Calculated properties

| Crystal | Symmetry | Case | Method | Result | experimental value |
|---|---|---|---|---|---|
| monoclinic L-histidine (C6H9N3O2) | - | - | rVV10 | unit cell dimension a 5.134 Å; cell length c 9.509 Å; crystal density 1.488 g/cm^3; ⟨d_NN⟩ 1.131 Å; conventional unit-cell parameter β 96.08 degrees | a = 5.165, b = 7.232, c = 9.496 Å (single crystal, 5 K, single-crystal X-ray diffraction, on the paper's own axes) |
| HfBa2GeO6 | #123 | uniaxially strained by -2% along [100] | GGA-PBEsol | cell length c 7.945 Å; crystal density 7.927 g/cm^3; ⟨d_NN⟩ 2.120 Å; shortest O–X distance (X in the first shell) 1.865 Å; d_max from O to its first coordination shell 2.050 Å; mean ε_trans 0.476 % | - |
| NiPt5Fe4 | #123 | under 3 GPa pressure | r²SCAN | relative change in volume ΔV/V_0 -1.283 % | - |
| OsNb3Zr | #160 | - | PET-OMat-S (machine-learned potential) | bulk modulus B_0 185 GPa | - |
| Ca2Sr2SiGe | #74 | (001) plane strained biaxially by +3% | PBE0 | calculated lowest direct band-gap energy E_dir 1.843 eV | - |
| Ga2Ir4Sr4SiGe | #107 | - | r²SCAN | unit cell dimension a 6.047 Å; cell length c 15.30 Å; crystal density 8.067 g/cm^3; ⟨d_NN⟩ 2.694 Å | - |
| Sr4In2Zn6Sn3Ge5 | Fmm2 | - | r²SCAN | atomic volume 23.1 Å³ per atom | - |
| Cu4U2As5 | #139 | - | GGA-PBEsol | density of electronic states g(E) within roughly 0.4 eV on either side of the Fermi level 1.080 states/eV per atom; spin polarization P close to the Fermi level 63.65 %; maximum spin magnetic moment on a single atom 1.602 μ_B | - |